According to HSE06, ordered LiSrAs0.75P0.25 (No. 6) (at 1 GPa) has an average electron effective mass of 0.45 m0.

At the GGA-PBEsol level, GdNbO4 (C2/c) (+1% uniaxial strain along [010]) shows a harmonic mean of the directional hole effective masses of 1.609 m0, a highest spin moment of any atom of 6.873 Bohr magnetons, an energy difference ΔE with respect to the unstrained lattice of 0.679 meV/atom and a tension-positive uniaxial stress of 1.736 GPa.

At the GW (G₀W₀@HSE06) level, Na2BiSbO4 (C2) shows a calculated bandgap energy of 2.59 eV.

According to PBEsol+D3(BJ), demicheleite-(I) (BiSI) has a calculated minimum direct energy gap of 1.652 eV. Experiment gives it a smallest direct gap of 1.63 eV (room-temperature photoluminescence peak).

According to SevenNet-l3i5 (machine-learned potential), Ti5CuAl4 (P4/mmm) has a lowest ω_opt(Γ) (< 0 if imaginary) of 62.64 cm⁻¹.

According to optB88-vdW, ordered FeCoPd2As1.5P0.5 (No. 42) (+2.4% shear strain between [010] and [001]) has a D(E) averaged from about 0.4 eV below to about 0.4 eV above EF of 0.833 states/eV per atom.

According to r²SCAN, BaLi4As2 (No. 166) has a ΔHf of -1.01 eV per atom.

According to r²SCAN, RuIr3O8 (Immm) (-1% biaxial strain in the (100) plane) has a longest center-to-vertex distance in the Ir coordination polyhedron of 1.999 Å and a (100) out-of-plane strain of 0.649 %.

According to GGA-PBEsol, CoNi12Li3 (No. 123) (remark: without LO-TO splitting) has a highest-frequency Γ mode without LO–TO splitting of 494 cm⁻¹.

According to r²SCAN, UReB3 (No. 194) (+1.6% uniaxial strain along [11-20]) has a lattice parameter along the a axis of 5.071 Å, a lattice parameter c of 5.081 Å, a theoretical density of 13.28 g cm⁻³, an average distance from each atom to its closest neighbor of 2.013 Å, a minimum distance from B to its nearest neighbors of 1.728 Å and a longest center-to-vertex distance in the B coordination polyhedron of 1.738 Å. Experiment gives unstrained UReB3 (P63/mmc) a = 5.083, c = 5.095 Å (diffraction).

According to optB88-vdW, CaGaAl (No. 194) has a D(E) averaged from about 0.4 eV below to about 0.4 eV above EF of 0.412 states/eV per atom.

According to MVS, HfVSn2S8 (No. 156) has a magnetization M of 0.08 μB per atom.

At the LDA level, PtAgCuAl (No. 47) (+1.6% biaxial strain in the (001) plane, other dimensions held) shows a D(E) averaged from about 0.2 eV below to about 0.2 eV above EF of 0.369 states/eV per atom, a Fermi-surface average of vF of 7.152 10⁵ m/s, an energy difference ΔE with respect to the unstrained lattice of 9.044 meV/atom and a mean in-plane normal stress in the tension-positive convention of 6.200 GPa.

At the PET-OMAD-S (machine-learned potential) level, WRu3 (Imm2) (-4.5% uniaxial strain along [001]) shows an energy difference ΔE with respect to the unstrained lattice of 35.85 meV/atom and a tension-positive uniaxial stress of -19.17 GPa.

According to MGGAC, WTi2IrO8 (No. 35) (+0.75% uniaxial strain along [001]) has a calculated bandgap energy of 0.00 eV.

At the GGA-PBEsol level, TaPd12 (No. 204) shows a D(E) averaged from about 0.4 eV below to about 0.4 eV above EF of 1.156 states/eV per atom, a shear modulus (VRH average) of 49.03 GPa, a Young's modulus (Voigt–Reuss–Hill average) of 135.3 GPa, a C11 of 279.9 GPa, a C12 of 142.2 GPa and a C44 of 38.96 GPa.